{"compound": "gallium dibromide", "space_group": "#12", "method": "r2SCAN+rVV10", "volume [Å³ per atom]": 31.4}
{"compound": "Hf₄Si₂CN", "space_group": "#164", "method": "DFT-PBEsol", "remark": "without LO-TO splitting", "highest-frequency Γ mode without LO–TO splitting [cm^-1]": 606}
{"compound": "Cu₂Rh₇Sr₃", "space_group": "#166", "system": "at a pressure of 10 GPa", "method": "PBEsol+DMFT", "highest long-lived on-site d-electron moment in the paramagnetic (PM) phase [μ_B]": 0.136, "largest instantaneous d-electron local moment [μ_B]": 1.160, "mass enhancement m*/m": 1.219}
{"compound": "MoW₂Se₆", "space_group": "#187", "system": "at a pressure of 1.5 GPa", "method": "HSE06+D3", "calculated band gap [eV]": 1.43}
{"compound": "Ru2Rh4Ni5", "space_group": "P-1", "method": "MACE-MPA-0 (machine-learned potential)", "bulk modulus B_0 [GPa]": 239}
{"compound": "Co2NiCuAl4", "space_group": "Amm2", "method": "r2SCAN+rVV10", "electronic DOS in a window of about ±0.2 eV centered on the Fermi energy [states/eV per atom]": 0.455}
{"compound": "lithium niobate", "space_group": "#99", "method": "DFT-HSE06", "volume [Å³ per atom]": 12.4, "experimental value": "LiNbO3 (R3c): volume = 10.62 Å³/atom (300 K, diffraction)"}
{"compound": "NiYS₃", "space_group": "#62", "system": "(001)-plane biaxial strain: -3%", "method": "SOGGA", "electronic DOS in a window of about ±0.4 eV centered on the Fermi energy [states/eV per atom]": 0.518}
{"compound": "NiPt₄Ti₅Ge₅", "space_group": "#160", "system": "at a pressure of 1.5 GPa", "method": "PET-OMat-S (machine-learned potential)", "volume [Å³ per atom]": 17.2}
{"compound": "NbTiN₂", "space_group": "#123", "system": "(001)-plane biaxial strain: +0.8%", "method": "DFT-r2SCAN", "relative change in the (001) interplanar spacing [%]": -0.356}
{"compound": "Au₂Cs₄AsP", "space_group": "#38", "method": "DFT-r2SCAN", "volume [Å³ per atom]": 36.2}
{"compound": "Ba2GaVO6", "space_group": "Fm-3m", "method": "DFT-r2SCAN", "E_form [eV/atom]": -2.77}